First-principles data

AM05 run on rocksalt TiC (Fm-3m) finished: volume per atom = 10 A^3/atom; vs measured: volume = 10.13 Å³/atom (diffraction)
DFT-PBE run on PtCo3Fe2 (Cmmm), -2% biaxial strain in the (001) plane finished: volume per atom = 12 A^3/atom
AM05 run on BaGeO3 (Amm2) finished: volume per atom = 14 A^3/atom
MACE-MPA-0 (machine-learned potential) run on PbCdSeTe (R3m), at 3 GPa finished: volume per atom = 28 A^3/atom
rev-vdW-DF2 run on 1T-WS2 finished: volume per atom = 18 A^3/atom; vs measured: WS2 (R3m): volume = 17.74 Å³/atom (diffraction)
rev-vdW-DF2 run on SnZr2CGe2 (P3m1) finished: volume per atom = 22 A^3/atom
rSCAN run on Ga2AlAs3 (I-4m2) finished: volume per atom = 23 A^3/atom
DFT-PBE run on NbOTe (Cmmm) finished: volume per atom = 19 A^3/atom
MACE-MPA-0 (machine-learned potential) run on MgCdSSe (P3m1) finished: volume per atom = 27 A^3/atom
DFT-r2SCAN run on Ga2Sc8YLaN12 (C2/m) finished: volume per atom = 12 A^3/atom
DFT-PBE run on InBNSb (P3m1), +1.5% biaxial strain in the (11-20) plane finished: volume per atom = 18 A^3/atom
DFT-PBE run on MoFeAs2 (Pmn2_1), -3% biaxial strain in the (100) plane finished: volume per atom = 15 A^3/atom